Simulation summary

* Cr3S4-type FeTi₂S₄ [#12]: r2SCAN formation enthalpy -1.33 eV atom⁻¹
* Ta3N2 [Cmcm]: r2SCAN calculated band gap 0.00 eV
* KCu(CO₃)₂ [#148]: r2SCAN formation enthalpy -1.37 eV atom⁻¹
* Cs4CrP2Cl [I4/m]: r2SCAN+rVV10 (remark: the magnetic order is undecided) total magnetic moment per atom 0.38 μB/atom
* GdAl2 [P63/mmc]: r2SCAN K0 81 GPa; vs measured: GdAl2 (Fd-3m): bulk modulus = 75.3 GPa
* LiAlS₂ (lithium aluminum disulfide) [#26]: HSE06 atomic volume 19.7 A^3/atom
* RbKNb₂O₆ [#160]: r2SCANh calculated minimum direct band gap 3.74 eV, calculated density 5.10 g/cc, formation energy with respect to competing phases 20 meV/atom
* Ta3Ni4IrPt2 [C2/m]: r2SCAN total magnetic moment per atom 0.00 μB/atom
* RbBF₄ (rubidium fluoroborate) [#141]: r2SCAN0 atomic volume 14.7 A^3/atom; vs measured: RbBF4 (Pnma): volume = 15.61 Å³/atom (diffraction)
* ThMnFe [#74]: r2SCAN total magnetic moment per atom 0.00 μB/atom
* Na₆OTe₂ [#225]: r2SCAN+rVV10 calculated density 3.11 g/cc, formation energy with respect to competing phases 62 meV/atom, cohesive energy (E_coh) 2.76 eV atom⁻¹
* Tl₂ReCl₆ [#225]: r2SCAN+rVV10 atomic volume 25.6 A^3/atom
* TlGa₂F₇ [#12]: r2SCAN+rVV10 calculated minimum direct band gap 5.10 eV
* WON [#14]: r2SCAN total magnetic moment per atom 0.00 μB/atom
* paramelaconite (Cu₄O₃): r2SCAN calculated density 6.06 g/cc, formation energy with respect to competing phases 13 meV/atom, cohesive energy (E_coh) 4.09 eV atom⁻¹; vs measured: density = 6.04 g/cm³ (paramelaconite, tetragonal)
* Cs₅K₄As₃ [#164]: r2SCAN+rVV10 total magnetic moment per atom 0.00 μB/atom
* Li3Mg2OsO6 [Fddd]: r2SCAN largest local moment 1.41 μ_B, volume magnetization μ0M 0.00 T, E(lowest non-FM order) − E(FM) -18 meV per magnetic atom
* LiNi2F5 [I41/amd]: a study of an altermagnet's splitting in HSE06 (with r2SCAN+U's k-mesh correction) mean AM spin splitting at the HSE06 level 0.076 eV
* Sm₃CBi [#221], nonmagnetic calculation: r2SCAN atomic volume 25.6 A^3/atom
* K₃Na₃Tl₂Br₈ [#166]: r2SCAN+rVV10 formation enthalpy -1.62 eV atom⁻¹
* Cs₂ZnCo₂Se₄ [#134]: r2SCAN+rVV10 maximum altermagnetic spin splitting 0.47 eV, mean altermagnetic band splitting 0.069 eV, energy of the lowest non-altermagnetic order relative to the lowest altermagnetic order 0.0 meV per magnetic atom
* Ba₂TiReO₆ [#123]: r2SCANh total magnetic moment per atom 0.00 μB/atom
* Ba₂InTaO₆ (barium indium tantalate) [#123]: r2SCAN+rVV10 formation enthalpy -2.98 eV atom⁻¹
* MgCd₂WO₆ [#87]: HSEsol formation enthalpy -1.87 eV atom⁻¹